Within mTASK, thortveitite-type magnesium diphosphate is found to have a m_e* of 0.49 m0.
Within DFT-LDA, Ta₃Pt₃Cu₄ (P3m1) is found to have a near-Fermi-level density of states (DOS, window half-width ≈ 0.2 eV) of 0.568 states/eV per atom.
Within EAM (force field), TiPt₈ (I4/mmm) (-0.5% uniaxial strain along [001]) is found to have an atomic volume of 15.2 A^3/atom. When unstrained TiPt8 (I4/mmm) is measured, the volume is 14.96 Å³/atom (diffraction).
Ga4NPAs2 (P-4m2) was studied in BEEF-vdW, where its atomic volume equals 19.9 A^3/atom.